Simulation summary

Compound; Symmetry; System; Theory; Remark; Volume per atom [Å³ per atom]; experiment
Ir3Co2Ti3; P-62m, #189; uniaxial [0001] strain of -3.6%; r²SCAN+SOC; -; 13; -
Zn5CdSTe4Se; Cm, #8; -; rev-vdW-DF2; -; 28; -
Ga2AgLiS4; I-42m, #121; -; LDA; -; 20; -
V4MoW3; Fmmm; -; r²SCAN+SOC; -; 15; -
ScAsSSe3; P1, #1; -; TM; -; 25; -
ordered Mg0.25Cd0.75Te; C2/m, #12; -; r2SCAN; -; 28; -
Sn2RuNiLa; I-4m2, #119; -; PBEsol; -; 21; -
AlRu2Ge; P4/mmm, #123; -; r2SCAN; -; 13; -
SnSi3; P3m1; at 1 GPa; PBEsol; -; 23; -
Ir3Ru; I4/mmm, #139; -; PET-MAD-S 1.6 (machine-learned potential); -; 14; -
NbTiSe4; P2/m, #10; -; optB88-vdW; -; 23; -
TiPtS2Se2; P3m1; -3% uniaxial strain along [1-100]; r²SCAN+D3(BJ); -; 20; -
Ti3MgN; Pm-3m, #221; -; r²SCAN+SOC; -; 15; -
SnSc2Mg; P4/mmm, #123; -; vdW-DF-C09; -; 22; -
gamma-copper(I) bromide; -; -; LDA; -; 21; volume 23.09 Å³/atom (diffraction)
CsCl-type barium telluride; -; -; vdW-DF-cx; -; 37; BaTe (Fm-3m): volume 42.62 Å³/atom (diffraction)
LuSeH; P-6m2, #187; -; PBEsol; -; 15; -
SnNiPd2; Fm-3m, #225; -; r2SCAN; -; 15; -
CrTaNb; Imma, #74; -; HSE06; -; 16; -
AlIn3P2As2; Amm2, #38; uniaxial [001] strain of +1%; PBEsol; -; 25; -
ordered Sc0.75In0.25N; I4/mmm, #139; under 4.5 GPa pressure; PBEsol; -; 11; -
RhNaRb2I5Br; Cm, #8; -; r2SCAN; -; 41; -
Ni8AgAu; P2/m; -; HSE06; doubtful: the cell isn't fully relaxed; 13; -
Y2S3 (yttrium(III) sulfide); P-3m1, #164; -; r²SCAN+rVV10; -; 25; Y2S3 (P21/m): volume 23.57 Å³/atom (293 K, diffraction)